Calculated properties

MgZn3O4 [P3m1], Ag substituting for Mg, 1 in 4 by PW91 → total magnetization of the cell 1 μ_B, maximum spin magnetic moment on a single atom 0.318 μ_B
BiAsSeTe₂ [No. 160], two-dimensional crystal, 2-layer slab by r²SCAN+D4 (remark: doubtful) → electron affinity χ 4.6 eV
TlIn(101̄0) slab [No. 166], d_slab = 6.0 Å by GGA-PBE → ⟨d_NN⟩ 3.147 Å, separation of the film's two opposite outermost atomic planes 3.549 Å, shortest nearest-neighbor distance 3.059 Å
W₃Mo [No. 71] by EAM (force field) → cell volume per atom 16 A^3/atom
WMo [No. 25], Zr at the W position (ZrW) (site 3 of 4), 1/16 substitution by GGA-PBEsol → density of states within about 0.4 eV of the Fermi energy 0.515 states/eV per atom
Sb2InGaSe4Te2 [Cm] by PET-OMAD-S (machine-learned potential) (remark: doubtful: it includes the strain energy of another functional's geometry) → energy relative to the composition-weighted average of SbGaSe₂Te and SbInSe₂Te in their Cm forms -2.953 meV/atom
6H-cadmium iodide [No. 164], two-dimensional crystal, 3-layer slab by GGA-PBEsol → theoretical VBM–CBM gap 2.1 eV [measured: bulk CdI2 (phase not stated): band gap 3.5 eV]
MgCuO₃ [No. 148], neutral O monovacancy (VO), simulation box of 40 atoms by GGA-PBE → total magnetization of the cell 6 μ_B, maximum spin magnetic moment on a single atom 0.494 μ_B
O3-potassium chromium disulfide by GGA-PBEsol → cell volume per atom 20 A^3/atom [measured: volume 19.99 Å³/atom (diffraction)]
TaSiC₂ [No. 156], Sc at the Ta position (ScTa) (site 1 of 4), 1/12 substitution by GGA-PBEsol → unit-cell parameter a 3.214 Å, c 21.81 Å, average bond length at the dopant site (4 nearest neighbors) 2.169 Å, relative variation of the volume per atom 0.485 %
δ-hafnium nitride(001) slab, d_slab = 18.2 Å by WC → density of states within about 0.2 eV of the Fermi energy 0.303 states/eV per atom
KSbO3 [R-3], Pb substituting for K, 1 in 8 by r2SCAN meta-GGA (remark: doubtful) → c 18.26 Å
face-centered cubic copper by GGA-PBE → unit-cell parameter a 3.634 Å, ⟨d_NN⟩ 2.569 Å, mean bond length at the Cu site for 12-fold coordination 2.569 Å [measured: a = 3.6 Å (fcc, 298 K)]
AlB2-type MgB2 [P6/mmm], (11-20) surface, 6.2 Å film by GGA-PBEsol → density of states within about 0.2 eV of the Fermi energy 0.314 states/eV per atom
VCoSi [F-43m] by MACE-MPA-0 (machine-learned potential) → lowest zone-centre optic mode frequency (negative when imaginary) 237.7 cm-1
Ge3Si3N8 [Cc], B substituting for Ge (site 1 of 3), 1 in 6 by PBE+D3(BJ) (remark: doubtful: it includes the strain energy of another functional's geometry) → ΔE_sub 0.2 eV